Relaxed structures from a DFT study of a vacancy on O's site in ZrO2 (P21/c); threefold O site

They can include metastable forms, forms that only their symmetry keeps from distorting, and reference structures, such as a clean host or a free molecule. Many lattices were held, and may come from another functional.

A supercell with the defect (95 O and 48 Zr atoms, charge +2), relaxed in r2SCAN:
143
Lattice="-4.2939 10.4579 -5.2507 -4.2939 -10.4579 -5.2507 -6.8705 0 10.5227" pbc="T T T"
Zr -7.718 0.118 -9.116
O -8.913 1.312 -7.865
O -8.738 -1.345 -7.781
O -6.912 -4.321 -7.07
Zr -10.336 -0.228 -6.756
Zr -8.101 -2.824 -6.353
Zr -8.233 2.561 -6.251
O -6.358 3.34 -6.184
O -6.416 -1.584 -6.024
O -4.555 -9.206 -5.364
O -4.534 -3.962 -5.36
O -4.515 1.223 -5.372
O -4.531 6.48 -5.373
O -9.724 1.289 -5.33
O -9.207 -1.264 -5.132
O -7.276 1.568 -4.639
O -7.34 -3.485 -4.459
O -7.375 6.98 -4.413
Zr -5.62 -7.606 -4.151
Zr -5.621 2.792 -4.17
Zr -5.647 8.032 -4.154
Zr -10.789 -2.394 -4.136
Zr -5.634 -2.382 -4.133
Zr -8.554 -4.995 -3.74
Zr -3.396 -5.01 -3.717
Zr -8.55 0.206 -3.716
Zr -3.372 0.222 -3.712
Zr -3.396 5.439 -3.727
Zr -8.551 5.462 -3.693
O -6.837 4.289 -3.48
O -6.825 -6.091 -3.449
O -11.973 -0.879 -3.413
O -6.84 -0.915 -3.385
O -10.126 -3.877 -2.732
O -4.972 -3.861 -2.728
O -10.12 1.343 -2.715
O -4.964 1.352 -2.747
O -4.968 6.568 -2.743
O -4.538 -6.541 -2.51
O -9.643 -1.335 -2.49
O -4.483 -1.331 -2.509
O -9.639 3.883 -2.502
O -4.479 3.885 -2.514
O -7.75 0.939 -1.862
O -2.669 -4.413 -1.768
O -7.804 -4.32 -1.82
O -12.963 0.863 -1.768
O -2.641 0.87 -1.805
O -7.775 6.1 -1.817
Zr -6.113 -5.404 -1.528
Zr -11.22 -0.208 -1.499
Zr -6.057 -0.216 -1.513
Zr -6.048 5.001 -1.527
Zr -8.987 -2.81 -1.077
Zr -3.834 -2.833 -1.098
Zr -8.968 2.406 -1.09
Zr -3.814 2.404 -1.095
Zr -8.971 7.624 -1.089
O -7.237 -6.961 -0.798
O -2.09 -1.772 -0.835
O -7.263 -1.707 -0.776
O -7.24 3.504 -0.799
O -2.077 3.496 -0.791
O -7.229 8.722 -0.817
O -12.433 -1.7 -0.743
O -5.405 -3.967 -0.093
O -10.571 -3.933 -0.091
O -10.537 1.274 -0.09
O -5.363 1.274 -0.103
O -10.541 6.492 -0.094
O -5.382 6.502 -0.122
O -10.062 -6.486 0.124
O -4.918 -6.498 0.128
O -10.087 -1.262 0.148
O -4.906 -1.274 0.122
O -10.066 3.953 0.131
O -4.905 3.962 0.113
O -8.242 -8.714 0.842
O -8.223 -3.488 0.835
O -8.193 1.727 0.814
O -3.023 1.738 0.832
O -8.214 6.965 0.821
O -13.39 -3.46 0.851
O -13.393 1.718 0.912
Zr -6.538 -7.639 1.141
Zr -11.659 -2.399 1.124
Zr -6.487 -2.391 1.12
Zr -11.65 2.817 1.126
Zr -6.47 2.838 1.112
Zr -9.406 -5.01 1.535
Zr -9.373 0.232 1.525
Zr -4.232 0.218 1.531
Zr -9.395 5.433 1.533
O -7.677 -6.099 1.832
O -7.663 -0.869 1.832
O -2.46 -0.838 1.803
O -7.666 4.346 1.829
O -12.817 4.373 1.805
O -12.849 -0.79 1.969
O -10.973 -3.885 2.531
O -5.827 -3.882 2.54
O -10.998 1.312 2.547
O -5.801 1.344 2.526
O -10.981 6.546 2.531
O -5.323 -1.339 2.749
O -5.33 3.89 2.745
O -10.495 9.09 2.745
O -10.499 -6.583 2.763
O -10.457 -1.382 2.771
O -10.494 3.863 2.752
O -3.443 0.901 3.44
O -8.651 -4.403 3.478
O -8.66 0.859 3.465
O -8.639 6.103 3.457
Zr -12.064 -5.438 3.745
Zr -6.907 -0.223 3.745
Zr -12.075 4.998 3.727
Zr -6.904 5.014 3.738
Zr -6.909 -5.464 3.756
Zr -11.858 -0.309 3.792
Zr -9.838 -8.058 4.174
Zr -9.783 -2.89 4.188
Zr -9.811 2.405 4.168
Zr -4.677 2.398 4.154
Zr -9.83 7.598 4.151
O -8.076 -1.767 4.447
O -8.096 -7.008 4.457
O -8.095 3.49 4.451
O -6.255 1.271 5.149
O -10.946 9.164 5.338
O -10.918 -6.506 5.396
O -10.874 -1.308 5.391
O -5.76 -1.271 5.375
O -10.966 3.938 5.38
O -9.072 -3.491 6.113
O -9.087 1.763 6.099
Zr -7.327 -2.411 6.368
Zr -7.341 2.834 6.373
Zr -5.121 0.208 6.797
O -8.517 -0.867 7.063
O -8.532 4.363 7.08
O -6.689 1.339 7.783
Zr -7.794 -0.232 8.968

A supercell with the defect (47 O and 24 Zr atoms, charge +2), relaxed in HSE06:
71
Lattice="6.0068 -5.2037 -5.2576 6.0068 5.2037 -5.2576 9.4308 0 5.2269" pbc="T T T"
Zr 12.875 0.121 -9.131
O 11.694 1.312 -7.875
O 11.863 -1.325 -7.793
O 8.614 0.942 -7.097
Zr 10.275 -0.238 -6.759
Zr 15.603 -0.306 -6.736
Zr 7.351 2.383 -6.377
Zr 7.325 -2.808 -6.341
O 9.052 -1.711 -6.04
O 14.191 -1.589 -6.028
O 9.005 3.571 -5.963
O 16.122 1.225 -5.396
O 10.859 1.315 -5.334
O 11.387 -1.256 -5.162
O 6.217 3.915 -5.189
O 6.239 -1.278 -5.123
O 16.592 -1.309 -5.142
O 13.349 1.498 -4.734
O 8.082 -3.51 -4.4
O 8.064 1.764 -4.429
Zr 9.798 -2.39 -4.157
Zr 14.973 -2.384 -4.162
Zr 14.964 2.759 -4.211
Zr 9.751 2.82 -4.121
Zr 12.06 0.196 -3.757
Zr 6.903 0.221 -3.727
Zr 17.259 0.212 -3.732
O 8.628 -0.862 -3.453
O 13.745 -0.964 -3.387
O 18.958 -0.902 -3.414
O 8.59 4.424 -3.274
O 15.673 1.317 -2.792
O 10.46 -3.892 -2.735
O 5.334 1.35 -2.743
O 10.495 1.315 -2.746
O 5.753 -1.29 -2.509
O 10.96 -1.349 -2.531
O 16.121 -1.336 -2.525
O 10.975 3.83 -2.513
O 12.899 0.956 -1.959
O 12.826 -4.292 -1.9
O 2.5 0.919 -1.843
O 7.677 0.894 -1.833
Zr 9.382 -0.227 -1.559
Zr 14.552 -0.223 -1.563
Zr 4.186 -0.162 -1.537
Zr 11.651 -2.803 -1.114
Zr 11.663 2.316 -1.112
Zr 6.499 2.401 -1.117
Zr 6.346 -2.648 -1.004
O 8.198 -1.827 -0.909
O 13.321 -1.656 -0.751
O 13.314 3.507 -0.8
O 15.179 -3.96 -0.153
O 15.227 1.26 -0.164
O 10.066 1.24 -0.137
O 4.922 1.286 -0.118
O 5.351 -1.253 0.125
O 10.481 -1.306 0.092
O 12.425 1.631 0.742
O 7.274 1.699 0.747
O 12.454 -3.529 0.759
Zr 14.11 -2.363 1.079
Zr 14.088 2.788 1.064
Zr 11.159 0.191 1.504
Zr 6.067 0.265 1.5
O 7.715 -0.975 1.766
O 12.853 -0.943 1.853
O 9.609 1.328 2.485
O 10.067 -1.353 2.704
Zr 8.499 -0.243 3.663
